First-principles data

Nb2O5 [C2/m], Co substituting for Nb, 25% Co by DFT-PBEsol (remark: doubtful: the cells may be in different spin or electronic states, so their differences needn't come from the stated change) → calculated largest Eg near the Fermi energy 0.921 eV, calculated highest occupied to lowest unoccupied eigenvalue gap 0.000 eV; vs measured: undoped Nb2O5 (orthorhombic, Pbam): band gap 3.5 eV
2H-MoTe2 [P63/mmc] by DFT (LDA) → calculated largest Eg near the Fermi energy 0.742 eV, calculated highest occupied to lowest unoccupied eigenvalue gap 0.742 eV; vs measured: band gap 1.0 eV (2H, bulk, indirect)
Mg₃Cd₃Se₄Te₂ [P3m1], Mg_Se⁰ (site 2 of 4), 48-atom cell by DFT-HSE06 (remark: doubtful) → calculated largest Eg near the Fermi energy 0.995 eV, cell spin magnetic moment 0.499 μ_B, largest local spin magnetic moment μ_spin 0.054 μ_B
NiAs-type MgTe [P6₃/mmc], In_Mg, 1 in 24 by DFT-r2SCAN → calculated largest Eg near the Fermi energy 0.679 eV, calculated highest occupied to lowest unoccupied eigenvalue gap 0.000 eV; vs measured: undoped MgTe (F-43m): band gap 3.67 eV (2 K)
wurtzite-derived ZnSiN₂, As_N (site 2 of 2), 1 in 16 by DFT-HSE06 → calculated largest Eg near the Fermi energy 3.380 eV, calculated highest occupied to lowest unoccupied eigenvalue gap 3.380 eV
LiAg2BiCl6 [R3], neutral Cl vacancy (site 1 of 2), 30-atom cell by DFT-PBEsol → calculated largest Eg near the Fermi energy 0.961 eV, calculated highest occupied to lowest unoccupied eigenvalue gap 0.285 eV
Al₄As₃Sb [I-42m], P_As (site 1 of 2), 1 in 15 by DFT-HSE06 → calculated largest Eg near the Fermi energy 1.774 eV, calculated highest occupied to lowest unoccupied eigenvalue gap 1.774 eV
Cu₂CdIn₂Se₅ [P1], V_Se⁰ (site 5 of 5), 30-atom cell by DFT-r2SCAN → calculated largest Eg near the Fermi energy 0.451 eV, calculated highest occupied to lowest unoccupied eigenvalue gap 0.451 eV
K₄RuN₆O₁₂ [R-3], V_K⁰ (site 1 of 2), 46-atom cell by DFT-r2SCAN → calculated largest Eg near the Fermi energy 2.607 eV, calculated highest occupied to lowest unoccupied eigenvalue gap 0.000 eV
RbIO₃ [Pmn2₁] by r2SCAN+D3(BJ)-ATM → calculated largest Eg near the Fermi energy 3.023 eV, calculated highest occupied to lowest unoccupied eigenvalue gap 3.023 eV; vs measured: RbIO3 (R3m): optical gap 4.0 eV (at an unstated temperature)
Mg₅Zn₂O₇ [Immm], Ca_Mg (site 1 of 3), 20% Ca by DD-PBE0 → calculated largest Eg near the Fermi energy 5.666 eV, calculated highest occupied to lowest unoccupied eigenvalue gap 5.666 eV
fergusonite YNbO₄ [C2/c], Ge_O (4-fold site), 1 in 16 by DFT-HSE06 → calculated largest Eg near the Fermi energy 2.348 eV, calculated highest occupied to lowest unoccupied eigenvalue gap 1.346 eV; vs measured: undoped YNbO4 (monoclinic fergusonite, C2/c): band gap 4.55 eV (powder, UV-vis diffuse reflectance)
Zn3Al2Te6 [R3], neutral Al vacancy (site 2 of 2), 33-atom cell by AM05 (remark: doubtful: the moment doesn't fit the electron count, so bands are partly filled on this k-mesh) → calculated largest Eg near the Fermi energy 1.514 eV, calculated highest occupied to lowest unoccupied eigenvalue gap 0.000 eV
Cd₂SnSiO₆ [R3] by GW (G0W0@r2SCAN) → calculated largest Eg near the Fermi energy 3.350 eV, calculated highest occupied to lowest unoccupied eigenvalue gap 3.350 eV
InAlN2 [Pm], P substituting for N (site 3 of 8), 1 in 16 by DFT-HSE06 → calculated largest Eg near the Fermi energy 2.114 eV, calculated highest occupied to lowest unoccupied eigenvalue gap 2.114 eV; vs measured: Al0.5In0.5N (alloy, wurtzite, P63mc): optical gap 2.56 eV (film, sputtered on sapphire, degenerate n-type 10^20-10^21 cm-3, Burstein-Moss shifted)
Cu₃TaSe₂Te₂ [Cmm2], Ag_Cu (site 2 of 2), 1 in 12 by B1WC → calculated largest Eg near the Fermi energy 2.048 eV, calculated highest occupied to lowest unoccupied eigenvalue gap 2.048 eV
MgZnHfO4 [Imma], S substituting for O (next to 2 Hf, 1 Mg and 1 Zn), 1 in 16 by DD-RSH-CAM → calculated largest Eg near the Fermi energy 5.371 eV, calculated highest occupied to lowest unoccupied eigenvalue gap 5.371 eV
Na₂ScAgF₆ [R3], Ag_Na⁰ (site 1 of 2), 30-atom cell by evGW0@r2SCAN → calculated largest Eg near the Fermi energy 6.329 eV, calculated highest occupied to lowest unoccupied eigenvalue gap 6.329 eV
Ruddlesden-Popper Sr₃Mn₂O₇ by DFT-HSE06 (remark: not the ground state) → calculated largest Eg near the Fermi energy 0.848 eV, calculated highest occupied to lowest unoccupied eigenvalue gap 0.848 eV, largest local spin magnetic moment μ_spin 2.668 μ_B
Au₃TaSe₄ [P-43m] by mTASK → calculated largest Eg near the Fermi energy 1.236 eV, calculated highest occupied to lowest unoccupied eigenvalue gap 1.236 eV
KLi₂LuSb₂ [P-3m1], Sr_Lu, 1 in 4 by DFT-HSE06 → calculated largest Eg near the Fermi energy 1.181 eV, calculated highest occupied to lowest unoccupied eigenvalue gap 0.000 eV
CuAlSTe [Cc], Cl_Te, 1 in 8 by r2SCAN+D3(BJ) → calculated largest Eg near the Fermi energy 1.148 eV, calculated highest occupied to lowest unoccupied eigenvalue gap 0.000 eV
Bi₂Si₃O₉ [P6₃/m], Gd_Bi, 1 in 4 by DFT-HSE06 → calculated largest Eg near the Fermi energy 5.297 eV, calculated highest occupied to lowest unoccupied eigenvalue gap 5.297 eV, cell spin magnetic moment 7 μ_B, largest local spin magnetic moment μ_spin 6.916 μ_B
Hf₂Se₃Te [Pm] by HSE06+D3(BJ) → calculated largest Eg near the Fermi energy 0.470 eV, calculated highest occupied to lowest unoccupied eigenvalue gap 0.470 eV